Calculations on ordered Li<sub>3</sub>P<sub>0.5</sub>As<sub>0.5</sub> (space group P-6m2) ((10-10)-plane biaxial strain: +1.5%) with optB86b-vdW yield a volume of 15.7 Å³ per atom.
Calculations on PbSnSi<sub>4</sub>Ge<sub>6</sub> (space group Pm) ((010)-plane biaxial strain: -4.5%) with PBE yield a volume of 23.3 Å³ per atom.
With PBEsol, we obtain for ordered InP<sub>0.2</sub>As<sub>0.8</sub> (space group I-4m2) (+1.5% strain applied along the [110] axis) a volume of 27.7 Å³ per atom.
In experiments on Sn2P2O7 (P-1), the volume is 15.19 Å³/atom (293 K, diffraction). With PET-OMat-S (machine-learned potential), we obtain for alpha-Sn2P2O7 (space group P21/c) a volume of 16.3 Å³ per atom.
In the lab, ZnTe (F-43m) shows a volume of 28.22 Å³/atom (diffraction). With r2SCAN+D4, we obtain for ZnTe (zinc telluride) a volume of 28.2 Å³ per atom.
With PBE, we obtain for SnZn<sub>2</sub>GeO<sub>6</sub> (space group R3) a volume of 11.1 Å³ per atom.
With LDA, we obtain for Al<sub>2</sub>ZnGeO<sub>6</sub> (space group P-6m2) (pressure: 4.5 GPa) a volume of 9.7 Å³ per atom.
With PBE, we obtain for SnCuPd<sub>2</sub> (space group P2<sub>1</sub>/m) a volume of 16.0 Å³ per atom.
Calculations on BaNi2As2 (space group C2/m) with PBE yield a volume of 20.5 Å³ per atom.
With PBEsol, we obtain for ordered Hf<sub>0.5</sub>Ti<sub>0.5</sub>O<sub>2</sub> (space group P2<sub>1</sub>/m) (+2.4% strain applied along the [010] axis) a volume of 10.7 Å³ per atom.
As measured, LiAlO2 (P41212) at ambient pressure has a volume of 10.52 Å³/atom (diffraction). With PET-OMat-S (machine-learned potential), we obtain for α-lithium aluminium oxide (space group R-3m) (pressure: 3 GPa) a volume of 8.1 Å³ per atom.
With PBEsol, we obtain for BiCuTe<sub>2</sub> (space group P-4m2) a volume of 33.0 Å³ per atom.
Calculations on ordered Sn<sub>0.5</sub>Ge<sub>0.5</sub> (space group P6<sub>3</sub>/mmc) with LDA yield a volume of 23.0 Å³ per atom.
With PBEsol, we obtain for MgZnSi2O6 (space group Cm) a volume of 9.8 Å³ per atom.
With Stillinger-Weber (force field), we obtain for ordered CdS<sub>0.8</sub>Se<sub>0.2</sub> (space group R3m) a volume of 25.4 Å³ per atom.
Calculations on MoTa<sub>2</sub>N<sub>3</sub> (space group P-6m2) (pressure: 4 GPa) with PET-OMAD-S (machine-learned potential) yield a volume of 10.3 Å³ per atom.